DFT-LDA run on MgZnO2 (P-4m2), +1.2% biaxial strain in the (100) plane finished: average volume per atom = 11.8 Å^3/atom
DFT-LDA run on alpha-GeSe (Pnma) finished: average volume per atom = 21.8 Å^3/atom; vs lab value: volume = 22.57 Å³/atom (diffraction)
SevenNet-0+D3(BJ) (machine-learned potential) run on In3TeSeS (Cm) finished: average volume per atom = 30.3 Å^3/atom
PET-OMat-S (machine-learned potential) run on zirconium silicide ZrSi (P6_3/mmc), biaxial ε∥ = +0.8%, (0001) plane finished: average volume per atom = 21.0 Å^3/atom; vs lab value: unstrained ZrSi (Cmcm): volume = 17.49 Å³/atom (diffraction)
PET-OMAD-S+D3(BJ) (machine-learned potential) run on YGa2AlN4 (Pm) finished: average volume per atom = 12.3 Å^3/atom
GGA-PBE run on monoclinic BaBiO3 (C2/m), biaxial ε∥ = +1%, (100) plane finished: average volume per atom = 17.3 Å^3/atom; vs lab value: unstrained BaBiO3 (C2/m): volume = 16.51 Å³/atom (diffraction)
PET-OMat-S (machine-learned potential) run on intermetallic PtCu2 (I4/mmm) finished: average volume per atom = 13.1 Å^3/atom
r²SCAN run on lead strontium niobium oxide PbSrNb2O6 (P4/mmm), biaxial ε∥ = -2.4%, (001) plane finished: average volume per atom = 12.9 Å^3/atom
GGA-PBEsol run on tantalum vanadium oxide TaVO5 (Pnma), biaxial ε∥ = -3.6%, (001) plane finished: average volume per atom = 16.0 Å^3/atom; vs lab value: unstrained TaVO5 (Pnma): volume = 16.19 Å³/atom (diffraction)
DFT-LDA run on titanium vanadium chromium carbide Ti4VCrC4 (C2/m), biaxial ε∥ = -3.6%, (001) plane finished: average volume per atom = 10.1 Å^3/atom
GGA-PBEsol run on Ga2O3 (R-3), +2.4% uniaxial strain along [0001] finished: average volume per atom = 10.3 Å^3/atom; vs lab value: unstrained Ga2O3 (C2/m): volume = 10.44 Å³/atom (273 K, diffraction)
MACE-MPA-0+D3(BJ) (machine-learned potential) run on Mo2S3Se (R3m) finished: average volume per atom = 18.2 Å^3/atom
PBE+D3(BJ) run on hafnium titanium telluride Hf3TiTe8 (P2/m), biaxial ε∥ = -1.5%, (001) plane finished: average volume per atom = 27.0 Å^3/atom
PET-MAD-S 1.6 (machine-learned potential) run on hexagonal GaP, biaxial ε∥ = +1.5%, (11-20) plane finished: average volume per atom = 20.7 Å^3/atom; vs lab value: unstrained GaP (F-43m): volume = 20.24 Å³/atom (diffraction)
vdW-DF-cx run on gallium aluminum antimonide GaAlSb2 (Cm) finished: average volume per atom = 29.7 Å^3/atom
PET-MAD-S 1.6 (machine-learned potential) run on α-CsPbBr3 finished: average volume per atom = 41.9 Å^3/atom; vs lab value: volume = 40.45 Å³/atom (diffraction)
r²SCAN run on AgNbO3 (Fd-3m) finished: average volume per atom = 14.1 Å^3/atom; vs lab value: AgNbO3 (Pbcm): volume = 12.15 Å³/atom (292 K, diffraction)
r²SCAN run on MgSiO3 (R32) finished: average volume per atom = 8.6 Å^3/atom; vs lab value: MgSiO3 (Pbca): volume = 10.39 Å³/atom (diffraction)
SevenNet-0 (machine-learned potential) run on Bi4AsO4I (C2/m), +0.75% uniaxial strain along [001] finished: average volume per atom = 20.7 Å^3/atom
GGA-PBEsol run on Cs2FBr (P4/mmm) finished: average volume per atom = 38.9 Å^3/atom
DFT-LDA run on intermetallic AlV (P-6m2), biaxial ε∥ = +0.75%, (0001) plane finished: average volume per atom = 13.8 Å^3/atom
SevenNet-l3i5 (machine-learned potential) run on palladium nickel platinum germanide Pd2NiPtGe4 (Pm), biaxial ε∥ = +3%, (100) plane finished: average volume per atom = 16.3 Å^3/atom
rev-vdW-DF2 run on HfSnSe2Te2 (Pm) finished: average volume per atom = 29.1 Å^3/atom
GFN1-xTB (tight binding) run on Sn2GeSi (Pmm2), -1% uniaxial strain along [001] finished: average volume per atom = 27.6 Å^3/atom